First-principles data

## ordered Mg0.4Hg0.2Zn0.4Te(1 0 0) slab in Imm2, orthorhombic, t_film = 6.7 Å
HISS results
calculated Eg^dir: 2.824 eV

## CsSnSb in P63mc, hexagonal
WC results
calculated Eg^dir: 0.432 eV

## Ga2SiSe in I-42d
HSE06 results
calculated Eg^dir: 1.776 eV

## wolframite-type ScTaO4 in P2/c, monoclinic
HSE03 results
calculated Eg^dir: 5.572 eV

## Mg3N2(10-10) slab in P63/mmc, hexagonal, t_film = 6.0 Å
HSE06 results
calculated Eg^dir: 1.368 eV
expt.: bulk Mg3N2 (Ia-3): band gap = 2.8 eV

## CaAgSb in Pnma, orthorhombic
r²SCAN results
remark: doubtful: the gap is so narrow that the bands may be crossed or inverted
calculated Eg^dir: 0.534 eV

## LiAg3Cl4 in I-42m
HSE06 results
calculated Eg^dir: 3.419 eV

## MgTaRuIr in F-43m, cubic
HSE06 results
calculated Eg^dir: 0.469 eV